Simulation summary

[r²SCAN] MnPt2Au (P4/mmm): V/N = 15.6 A^3/atom
[r²SCAN] LiSnTe2 (#15): V/N = 27.9 A^3/atom
[r2SCAN+U] Cu2F2H3KO8P2 (#12): V/N = 11.0 A^3/atom
[vdW-DF-cx] Bi4Sb3Te (#6): V/N = 32.1 A^3/atom
[r²SCAN] Ca4In16Ni3 (#123): V/N = 23.2 A^3/atom
[r²SCAN] BBe3Fe2 (#166): V/N = 8.1 A^3/atom
[r²SCAN] CoRuSc (#63): V/N = 15.0 A^3/atom
[r2SCAN+U] FeNa4O3 (#9): V/N = 14.7 A^3/atom; vs lab value: volume = 14.99 Å³/atom (diffraction)
[HSE06] AlN (aluminium nitride) (#225): V/N = 8.2 A^3/atom; vs lab value: AlN (P63mc): volume = 10.43 Å³/atom (diffraction)
[HSEsol] SrSn3S4 (Pm): V/N = 24.3 A^3/atom
[r²SCAN] CaCd2Cu9 (#127): V/N = 14.4 A^3/atom
[r²SCAN] In5LaRh (#123): V/N = 24.2 A^3/atom
[GGA-PBEsol] Ni3Sn4 (#12): V/N = 17.5 A^3/atom; vs lab value: volume = 17.86 Å³/atom (diffraction)
[r2SCAN+rVV10] Cs2H5In (#123): V/N = 21.5 A^3/atom
[r²SCAN] SSiTe (#2): V/N = 32.6 A^3/atom
[r²SCAN] Fe3P (I-4): V/N = 11.4 A^3/atom
[r2SCAN+rVV10] Zr2ZnSb3 (P-4m2): V/N = 22.3 A^3/atom
[r²SCAN] AlPd6Se2 (#107): V/N = 17.0 A^3/atom
[r2SCAN+rVV10] Pb4S6Si (#9): V/N = 26.4 A^3/atom
[r²SCAN] Lu3Au3Sb4 (I-43d): V/N = 23.5 A^3/atom
[r²SCAN] BaCa2O3 (#164): V/N = 16.0 A^3/atom
[r²SCAN] Hf3N2Sc (#164): V/N = 15.6 A^3/atom
[r2SCAN+rVV10] O4STe (#9): V/N = 14.4 A^3/atom
[r²SCAN] BaMgSi (P4/nmm): V/N = 28.3 A^3/atom; vs lab value: volume = 27.88 Å³/atom (diffraction)
[r²SCAN] BaCu2Ga (#166): V/N = 22.4 A^3/atom
[r2SCAN+rVV10] Ca5Ga2As6 (Pbam): V/N = 23.5 A^3/atom; vs lab value: volume = 23.90 Å³/atom (diffraction)
[r2SCANh] LuMoO4 (#2): V/N = 12.5 A^3/atom
[r2SCAN+rVV10] AgAlSTe (#9): V/N = 25.2 A^3/atom
[r2SCAN+rVV10] Al3Os2 (#139): V/N = 13.6 A^3/atom
[vdW-DF-cx] Mo4Nb3Ti2 (#164): V/N = 16.1 A^3/atom
[r²SCAN] CsHoTe3Zn (#63): V/N = 36.6 A^3/atom; vs lab value: volume = 35.31 Å³/atom (153 K, diffraction)
[r²SCAN] Mg4Pd3Cu (R-3m): V/N = 15.6 A^3/atom